Computed values

- alpha-BiB3O6 in C2: AM05 (remark: it relaxed far from the starting structure) volume 12.1 Å³ per atom; vs measured: volume = 11.13 Å³/atom (diffraction)
- trigonal SbI3: LAK volume 47.3 Å³ per atom; vs measured: volume = 42.20 Å³/atom (diffraction)
- Zn2MoO7Se in P21, No. 4: B3LYP (remark: it relaxed far from the starting structure) volume 16.5 Å³ per atom; vs measured: volume = 13.87 Å³/atom (293 K, diffraction)
- zircon-type HoPO4: r2SCAN+rVV10 volume 11.7 Å³ per atom; vs measured: volume = 11.86 Å³/atom (diffraction)
- Nb3CuO8 in P21/c, No. 14: HSE06 volume 11.8 Å³ per atom; vs measured: volume = 11.67 Å³/atom (diffraction)
- D022 VAl3 in I4/mmm: r2SCAN0 volume 14.2 Å³ per atom
- CrSc3O6 in R-3, No. 148: r2SCANh volume 11.3 Å³ per atom
- GdRh2 in Fd-3m: r2SCAN0 volume 17.5 Å³ per atom
- beta-brass (CuZn) in Pm-3m: PBE0 volume 12.9 Å³ per atom; vs measured: volume = 12.77 Å³/atom (diffraction)
- Ag2KPS4 in I-42m, No. 121: PBE0 volume 23.1 Å³ per atom; vs measured: volume = 22.56 Å³/atom (diffraction)
- SnTiRh2 in I4/mmm, No. 139: B3LYP volume 16.0 Å³ per atom
- hexagonal VB2: PBE+D3 volume 7.6 Å³ per atom; vs measured: volume = 7.82 Å³/atom (diffraction)
- rutile-type NiF2: PBE volume 11.5 Å³ per atom; vs measured: volume = 11.12 Å³/atom (diffraction)
- rock-salt EuS: PBEsol volume 23.5 Å³ per atom; vs measured: volume = 26.58 Å³/atom (diffraction)
- SnCu2S3 in Cc, No. 9: PBE0 volume 20.3 Å³ per atom; vs measured: volume = 20.06 Å³/atom (293 K, diffraction)
- WCl6 in R-3, No. 148: BEEF-vdW volume 30.3 Å³ per atom; vs measured: volume = 25.50 Å³/atom (diffraction)
- Al2Fe3Si4 in Cmcm, No. 63: revTPSS volume 12.1 Å³ per atom; vs measured: volume = 12.81 Å³/atom (293 K, diffraction)
- FeSi-type CrSi: AM05 volume 11.7 Å³ per atom; vs measured: volume = 12.33 Å³/atom (diffraction)
- Cs2SnI6 in Fm-3m: HSEsol volume 43.5 Å³ per atom; vs measured: volume = 43.67 Å³/atom (293 K, diffraction)
- KH3Se2O6 in Pbcn, No. 60: r2SCANh volume 13.2 Å³ per atom
- CdI2-type MgI2 in P-3m1: HSE06+D3 volume 32.3 Å³ per atom; vs measured: volume = 34.18 Å³/atom (150 K, diffraction)
- Th3Si2 in P4/mbm, No. 127: OFR2 volume 25.1 Å³ per atom; vs measured: volume = 25.50 Å³/atom (diffraction)
- IrNa2O3 in C2/m, No. 12: HSE06 volume 11.2 Å³ per atom
- KB6 in Pm-3m, No. 221: PBE volume 10.8 Å³ per atom
- Bi3CsSe5 in Pnma, No. 62: HSE06 volume 33.4 Å³ per atom; vs measured: volume = 32.86 Å³/atom (293 K, diffraction)
- 1T-NiTe2 in P-3m1: r2SCAN volume 23.4 Å³ per atom; vs measured: volume = 22.94 Å³/atom (diffraction)
- ErPdBi in F-43m: r2SCAN volume 24.3 Å³ per atom
- L21 GaVCo2: PBEsol volume 11.5 Å³ per atom; vs measured: volume = 12.08 Å³/atom (diffraction)
- Ru4PrP12 in Im-3, No. 204: AM05 volume 15.1 Å³ per atom
- Ti4AlN3 MAX phase: r2SCANh volume 11.2 Å³ per atom; vs measured: volume = 11.33 Å³/atom (diffraction)
- HgCs2Se2 in Pbam, No. 55: r2SCANh volume 41.7 Å³ per atom; vs measured: volume = 39.83 Å³/atom (100 K, diffraction)
- CaGeO3 perovskite in Pnma, No. 62: r2SCAN0 volume 10.1 Å³ per atom; vs measured: volume = 10.32 Å³/atom (diffraction)